Simulation summary

Q: What does PET-OMat-S (machine-learned potential) give for a sheet of InGaTe2 (remark: without LO-TO splitting)?
A: The top zone-centre optical mode is 231 cm⁻¹.

Task: estimate the PBE result for CdZnSe2 (#156) (remark: without LO-TO splitting).
Answer: top zone-centre optical mode 195 cm⁻¹

Q: What does PET-OMAD-S (machine-learned potential) give for Al2Ru (Fm-3m) (on the lattice of Al2Cu) (remark: without LO-TO splitting)?
A: The top zone-centre optical mode is 339 cm⁻¹.

Task: estimate the MACE-MPA-0 (machine-learned potential) result for Sr2ZrNbO6 (P4/mmm) (remark: without LO-TO splitting).
Answer: top zone-centre optical mode 653 cm⁻¹

Task: estimate the rVV10 result for CrNbS4 (P-6m2) (at 2 GPa) (remark: doubtful; without LO-TO splitting).
Answer: top zone-centre optical mode 441 cm⁻¹

Q: What does PET-OMAD-S (machine-learned potential) give for In5Ga2SbAs6 (R3m) (remark: without LO-TO splitting)?
A: The top zone-centre optical mode is 247 cm⁻¹.

Q: What does PET-OMat-S+D3(BJ) (machine-learned potential) give for InAlAsSb (#156) (+1% uniaxial strain along [11-20]) (remark: without LO-TO splitting)?
A: The top zone-centre optical mode is 300 cm⁻¹.

Q: What does PBE give for Pt5InAs (#123) (remark: without LO-TO splitting)?
A: The top zone-centre optical mode is 224 cm⁻¹.

Q: What does PET-MAD-S 1.6 (machine-learned potential) give for MgTe3 (P-421m) (-1% biaxial strain in the (001) plane) (remark: without LO-TO splitting)?
A: The top zone-centre optical mode is 250 cm⁻¹.

Task: estimate the PET-MAD-S 1.6 (machine-learned potential) result for Zr2SiGe (#47) (on the lattice of Ti2SiGe) (remark: without LO-TO splitting).
Answer: top zone-centre optical mode 434 cm⁻¹

Q: What does CHGNet 0.3.0 (machine-learned potential) give for altaite (PbTe) (+0.75% uniaxial strain along [111]) (remark: without LO-TO splitting)?
A: The top zone-centre optical mode is 27 cm⁻¹.
As measured, unstrained PbTe (rock salt, Fm-3m) has a highest zone-centre phonon of 18 cm⁻¹ (5 K, optical spectroscopy).

Task: estimate the GFN1-xTB (tight binding) result for GeSiC2 (P3m1) (+3.6% biaxial strain in the (11-20) plane) (remark: without LO-TO splitting).
Answer: top zone-centre optical mode 632 cm⁻¹

Q: What does MACE-MPA-0 (machine-learned potential) give for Ba3SrO2Br4 (#8) (remark: without LO-TO splitting)?
A: The top zone-centre optical mode is 416 cm⁻¹.

Q: What does PBE give for PdAg3 (#139) (+1.5% uniaxial strain along [001]) (remark: without LO-TO splitting)?
A: The top zone-centre optical mode is 170 cm⁻¹.

Q: What does GFN1-xTB (tight binding) give for zinc-blende GaN (F-43m) (+0.5% uniaxial strain along [111]) (remark: without LO-TO splitting)?
A: The top zone-centre optical mode is 409 cm⁻¹.
Experiment gives unstrained GaN (F-43m) a highest zone-centre phonon of 552 cm⁻¹.

Task: estimate the vdW-DF-cx result for cubic SrNbO3 (remark: without LO-TO splitting).
Answer: top zone-centre optical mode 627 cm⁻¹

Q: What does SevenNet-0 (machine-learned potential) give for La2ZnGe3Si3 (#38) (remark: without LO-TO splitting)?
A: The top zone-centre optical mode is 331 cm⁻¹.

Q: What does MACE-MPA-0 (machine-learned potential) give for RhIrAl2 (#123) (on the lattice of RhCoAl2) (remark: without LO-TO splitting)?
A: The top zone-centre optical mode is 462 cm⁻¹.

Q: What does MACE-MPA-0 (machine-learned potential) give for GaAlP2 (#115) (+1% biaxial strain in the (001) plane) (remark: without LO-TO splitting)?
A: The top zone-centre optical mode is 430 cm⁻¹.

Q: What does r²SCAN give for In4PAs3 (P-43m) (+0.8% uniaxial strain along [111]) (remark: without LO-TO splitting)?
A: The top zone-centre optical mode is 296 cm⁻¹.

Task: estimate the PET-OMat-S+D3(BJ) (machine-learned potential) result for Ga4As3P (#215) (remark: without LO-TO splitting).
Answer: top zone-centre optical mode 336 cm⁻¹

Task: estimate the PW91 result for CuPt-ordered In2PAs (R3m) (remark: without LO-TO splitting).
Answer: top zone-centre optical mode 292 cm⁻¹

Q: What does PBE give for a sheet of W2Se3S (-2% biaxial strain in its plane) (remark: without LO-TO splitting)?
A: The top zone-centre optical mode is 390 cm⁻¹.

Q: What does SevenNet-l3i5+D3(BJ) (machine-learned potential) give for As2Te2Se (#160) (on the lattice of As2Te2S) (remark: without LO-TO splitting)?
A: The top zone-centre optical mode is 225 cm⁻¹.

Task: estimate the PBEsol result for C11b NbSi2 (I4/mmm) (remark: without LO-TO splitting).
Answer: top zone-centre optical mode 335 cm⁻¹

Q: What does r²SCAN give for FeCo2 (#139) (remark: without LO-TO splitting)?
A: The top zone-centre optical mode is 268 cm⁻¹.

Q: What does SevenNet-0 (machine-learned potential) give for Ga (Cmce) (-1.2% biaxial strain in the (001) plane) (remark: doubtful: it relaxed to a cell whose proportions differ from the given one's by over 8%; without LO-TO splitting)?
A: The top zone-centre optical mode is 185 cm⁻¹.
When unstrained Ga (Cmce) is measured, the highest zone-centre phonon is 246 cm⁻¹ (Raman scattering).

Q: What does Stillinger-Weber (force field) give for CdHgSe2 (P3m1) (-1.5% biaxial strain in the (11-20) plane) (remark: without LO-TO splitting)?
A: The top zone-centre optical mode is 253 cm⁻¹.

Task: estimate the PBEsol result for GaAl4P4As (#160) (at 2 GPa) (remark: without LO-TO splitting).
Answer: top zone-centre optical mode 477 cm⁻¹

Task: estimate the MEAM (force field) result for Fe13Mn3 (P4/mmm) (remark: without LO-TO splitting).
Answer: top zone-centre optical mode 281 cm⁻¹

Q: What does CHGNet 0.3.0 (machine-learned potential) give for a sheet of MoSe2 (remark: without LO-TO splitting)?
A: The top zone-centre optical mode is 284 cm⁻¹.

Q: What does LDA give for B1 LiH (-2% uniaxial strain along [111]) (remark: without LO-TO splitting)?
A: The top zone-centre optical mode is 673 cm⁻¹.
Measurements on unstrained LiH (Fm-3m) find a highest zone-centre phonon of 590.4 cm⁻¹ (zone-centre TO phonon).